formula  symmetry  system  theory  result  measured
2H-silver indium oxide  -  ε_biax = -1% in the (0001) plane  PET-OMAD-S+D3(BJ) (machine-learned potential)  volume 14 Å³ per atom  unstrained AgInO2 (R-3m): volume 14.63 Å³/atom (diffraction)
zinc-blende tin carbide  -  -  DFT (LDA)  volume 16 Å³ per atom  -
Fe6LuGe3Si3  P-6m2, #187  in the ferromagnetic phase  DFT-PBE  net magnetic moment 0.5 μB per atom  -
1T-titanium diselenide  -  -  PBE+D3(BJ)  bulk modulus 44 GPa  -
Zn3Be2S3Se2  R3m, #160  -  DFT-r2SCAN  hole mass (harmonic mean over directions) 0.495 m_e  -
KClF4  I4/mcm  -  DFT-PBEsol  volume 17 Å³ per atom  -
V2NbHfO8  C2/m, #12  -  DFT-PBE  largest spin moment on one atom 1.428 μB  -
NiFeVSi  I-4m2, #119  pressurized to 8 GPa  DFT-PBE  change in volume -3.493 %  -
GeC (germanium carbide)  Pm, #6  -  DFT-PBE  lattice constant a 5.018 Å; lattice constant b 2.814 Å; lattice constant c 7.501 Å; density 5.569 g/cm³; mean distance to the nearest neighbour 1.828 Å; β of the conventional cell 107.6 °  -
Ag2Se  Pn-3m  at 0.5 GPa  PBE0@PBE  computed band gap 3.4 eV  Ag2Se (P212121) at ambient pressure: band gap 0.2 eV (polycrystal)
Ca2SbPO6  Fm-3m, #225  pressurized to 12 GPa  HSE06@PBE  computed smallest direct gap 4.176 eV  -
B2 ruthenium monosilicide  -  pressurized to 3 GPa  DFT-PBEsol  volume 12 Å³ per atom  -